YCd4O(BO3)3 (Cm, no. 8)
functional: PBE
heat of formation: -2.01 eV atom⁻¹

half-Heusler ZrNiSn
functional: OFR2
heat of formation: -0.76 eV atom⁻¹

perovskite KCoF3 (Pm-3m, no. 221)
functional: BEEF-vdW
heat of formation: -2.37 eV atom⁻¹

kieserite-type FeSO4·H2O
functional: revPBE
heat of formation: -1.04 eV atom⁻¹
measured: formation enthalpy = -297.3 kcal/mol for FeSO4(H2O) (szomolnokite)

HoAu3 (Pmmn, no. 59)
functional: vdW-DF-cx
heat of formation: -0.77 eV atom⁻¹

LiCu3TiS4 (P-43m, no. 215)
functional: r2SCAN
heat of formation: -0.97 eV atom⁻¹

Tl2Te (C2/c, no. 15)
functional: r²SCAN+rVV10, corrected for spin-orbit coupling
heat of formation: -0.28 eV atom⁻¹
measured: formation enthalpy = -92 kJ/mol (298 K)

Ba4B11O20F (Cmc21, no. 36)
functional: PBE
heat of formation: -2.70 eV atom⁻¹

LuN (Fm-3m, no. 225)
functional: B3LYP
heat of formation: -1.91 eV atom⁻¹
measured: formation enthalpy = -339 kJ/mol, or -1.76 eV/atom (rock salt)

UN (Fm-3m, no. 225)
functional: r2SCAN
heat of formation: -1.55 eV atom⁻¹
measured: formation enthalpy = -294.6 kJ/mol, or -1.527 eV/atom (298 K)

B2 LuPd
functional: PBE+D3
heat of formation: -0.90 eV atom⁻¹

Ba2YCu3O7 (Pmmm, no. 47)
functional: LAK
heat of formation: -2.10 eV atom⁻¹
measured: formation enthalpy = -2660 kJ/mol (solution calorimetry)

pyrochlore La2Hf2O7
functional: r²SCANh
heat of formation: -3.88 eV atom⁻¹

C11b Hf2Cu
functional: r²SCAN+rVV10, corrected for spin-orbit coupling
heat of formation: -0.16 eV atom⁻¹

ZrAu2 (I4/mmm, no. 139)
functional: MACE-MPA-0 (a learned potential that was trained on PBE), at its own relaxed structure and not DFT's
heat of formation: -0.58 eV atom⁻¹

LuPd3 (Pm-3m, no. 221)
functional: PET-OMat (a learned potential that was trained on PBE), at its own relaxed structure and not DFT's
heat of formation: -0.93 eV atom⁻¹

YGa (Cmcm, no. 63)
functional: PBE0
heat of formation: -0.75 eV atom⁻¹
measured: formation enthalpy = -140 kJ/mol, or -0.74 eV/atom (powder, high-temperature direct synthesis calorimetry)

chalcopyrite ZnGeP2 (I-42d)
functional: r²SCAN+D4
heat of formation: -0.29 eV atom⁻¹
measured: formation enthalpy = -96.7 kJ/mol

triclinic CuWO4
functional: optB86b-vdW
heat of formation: -1.73 eV atom⁻¹
measured: formation enthalpy = -1105 kJ/mol (298 K)

CdSb-type ZnSb
functional: PBE
heat of formation: -0.03 eV atom⁻¹
measured: formation enthalpy = -3.6 kcal/mol (298 K)

alpha-alane (AlH3)
functional: HSE06+D3
heat of formation: -0.05 eV atom⁻¹
measured: formation enthalpy = -11.4 kJ/mol (powder, calorimetry)

Tl2Hg3Se4 (C2/c, no. 15)
functional: LAK
heat of formation: -0.27 eV atom⁻¹

Nd4InSbS9 (P43212, no. 96)
functional: PBE
heat of formation: -1.53 eV atom⁻¹

CoB (Pnma, no. 62)
functional: AM05
heat of formation: -0.51 eV atom⁻¹